Computed values

When Mg$_4$S$_2$Se$_3$Zn in No. 44 is calculated with DFT-PBEsol, the volume is 23.9 Å³ per atom.
We ran DFT-HSE06 on Cd2Hg2SeSTe2 in Pm and found that its volume is 31.3 Å³ per atom.
When AuPdSn in No. 107 is calculated with HISS, the volume is 18.0 Å³ per atom.
We ran PET-OMat-S+D3(BJ) (machine-learned potential) on InNaSe$_2$ in No. 122 and found that its volume is 29.4 Å³ per atom. In experiments on InNaSe2 (R-3m), the volume is 23.79 Å³/atom (diffraction).